First-principles data

| formula | space group | case | method | remark | result | experimental value |
|---|---|---|---|---|---|---|
| TiMnS₄ | P2₁/c, No. 14 | - | MACE-MPA-0 (machine-learned potential) | - | isotropic shear modulus μ (Hill approximation) 30.95 GPa; E_VRH 70.66 GPa | - |
| Se | P3121 | - | HSE06@PBE | - | theoretical energy band gap 0.99 eV | band gap = 1.8 eV (0 K) |
| RuFeCS | Pmn2₁, No. 31 | - | hybrid DFT (HSE06) | - | theoretical energy band gap 0.00 eV | - |
| omeiite (OsAs2) | Pnnm | - | DFT (r2SCAN) | without LO-TO splitting | maximum zone-center phonon frequency (no LO-TO splitting) 323 1/cm | - |
| MgPb | Pmma, No. 51 | +3% biaxial strain in the (001) plane | revPBE | - | electronic density of states near the Fermi level (within about 0.2 eV) 0.455 states/eV per atom; average in-plane normal stress (+ tensile, − compressive) 0.839 GPa | - |
| Zr₂S₃Se | P3m1, No. 156 | on the lattice of Mo2S3Se | PBE+D3(BJ) | - | electronic density of states near the Fermi level (within about 0.2 eV) 0.542 states/eV per atom | - |
| Pb2AlNbO6 | Amm2 | - | DFT (PBE) | - | hole eff. mass (directional harmonic avg.) 0.434 mₑ | - |
| CuSe | P4/nmm, No. 129 | +0.8% uniaxial strain along [110] | PBE+D3(BJ) | - | cell volume per atom 18.1 A^3/atom | unstrained CuSe (P63/mmc): volume = 19.31 Å³/atom (diffraction) |
| Pb2SeTe | R-3m | -0.5% biaxial strain in the (0001) plane | PET-OMat-S (machine-learned potential) | - | strain energy 0.235 meV atom⁻¹; average in-plane normal stress (+ tensile, − compressive) -0.238 GPa | - |
| Ag2MnSi | Fm-3m | - | DFT (r2SCAN) | - | cell volume per atom 16.1 A^3/atom | - |
| GeSi₂N₄ | R3m, No. 160 | +2.4% uniaxial strain along [1-100] | DFT (PBE) | - | hole eff. mass (directional harmonic avg.) 0.839 mₑ; uniaxial stress (+ tensile, − compressive) 11.80 GPa | - |
| Li₂AgIn | Fm3̄m, No. 225 | - | rVV10 | without LO-TO splitting | maximum zone-center phonon frequency (no LO-TO splitting) 329 1/cm | - |
| K₂As₂SnS₆ | P3̄, No. 147 | +0.75% uniaxial strain along [11-20] | HSE03 | - | theoretical Eg^dir 2.277 eV | - |
| Al5NP2As2 | R3m | - | PET-MAD-S 1.6 (machine-learned potential) | without LO-TO splitting | maximum zone-center phonon frequency (no LO-TO splitting) 713 1/cm | - |
| W₃Re | R3̄m, No. 166 | - | PET-OMat-S (machine-learned potential) | - | cell volume per atom 15.9 A^3/atom | - |
| MoO₂ | - | 2D sheet | DFT (PBEsol) | - | ionization energy 6.63 eV | - |
| BaMnWSnO₆ | F4̄3m, No. 216 | - | DFT (PBEsol) | - | ΔHf -2.04 eV/atom | - |
| Sc₂In₂AlN₅ | R3m, No. 160 | - | MACE-MPA-0 (machine-learned potential) | - | elastic modulus C44 90.61 GPa; Hill-averaged Poisson ratio 0.268; polycrystalline longitudinal sound velocity 7.375 km/s; transverse wave speed cT in a polycrystalline solid 4.150 km/s; Debye characteristic temperature from elastic data 609.4 K | - |
| LaAgGa₃ | I4̄m2, No. 119 | - | PET-MAD-S 1.6 (machine-learned potential) | - | ΔHf -0.58 eV/atom | - |
| Tl₃AsSe₃ | R3m, No. 160 | on the lattice of Tl3AsS3 | DFT (r2SCAN) | - | hole eff. mass (directional harmonic avg.) 0.336 mₑ | - |
| MgS | P63mc | -1% uniaxial strain along [1-100] | DFT (PBE) | - | a-axis lattice constant 4.007 angstrom; c-axis lattice parameter 19.69 angstrom; mass per unit volume 2.036 g cm⁻³; mean nearest-neighbor separation 2.459 angstrom; minimum distance from S to its nearest neighbors 2.456 angstrom; distance from sulfur to the furthest atom in its first coordination sphere 2.469 angstrom | unstrained MgS (cubic, Fm-3m): density = 2.68 g/cm³ (theoretical density) |
| stannite Cu₂ZnSnS₄ | - | +1.5% shear strain between [110] and [001] | DFT (PBEsol) | - | mean nearest-neighbor separation 2.303 angstrom; minimum distance from Sn to its nearest neighbors 2.440 angstrom; distance from tin to the furthest atom in its first coordination sphere 2.447 angstrom | - |
| Nb₃TaO₈ | C222, No. 21 | at 4 GPa | DFT (PBEsol) | - | theoretical energy band gap 0.00 eV | - |
| zinc-blende ZnS | F-43m | - | DFT (PBE) | - | bulk modulus 70 GPa | bulk modulus = 77 GPa (zincblende, low-temperature limit) |
| V₂TaNbO₈ | Pm, No. 6 | spins ferromagnetic | DFT (LDA) | - | electronic density of states near the Fermi level (within about 0.4 eV) 0.476 states/eV per atom; degree of spin polarisation around EF 52.30 %; largest single-site spin moment (m_max) 1.478 μB | - |
| WMo₃S₆Se₂ | Pm, No. 6 | - | r2SCAN+D3(BJ) | - | cell volume per atom 18.5 A^3/atom | - |
| ThCr2Si2-type BaCo₂As₂ | I4/mmm, No. 139 | spins ferromagnetic | DFT (PBE) | - | electronic density of states near the Fermi level (within about 0.4 eV) 0.779 states/eV per atom; degree of spin polarisation around EF 17.31 %; largest single-site spin moment (m_max) 0.488 μB | - |
| AlNbO₄ | P4̄m2, No. 115 | at 10 GPa | vdW-DF | - | cell volume per atom 9.9 A^3/atom | - |
| SiGeC₁₄ | Imm2, No. 44 | - | GFN1-xTB (tight binding) | - | theoretical Eg^dir 3.148 eV | - |
| AgAsO₃ | R3m, No. 160 | - | PBEsol+D3 | - | effective mass of electrons 0.30 mₑ | - |
| AuSiAs | F4̄3m, No. 216 | - | DFT (PBEsol) | - | bulk modulus 109 GPa | - |
| GdCo₃B₂ | P6/mmm, No. 191 | -3% uniaxial strain along [0001] | DFT (PBEsol) | doubtful | strain energy 7.008 meV atom⁻¹ | - |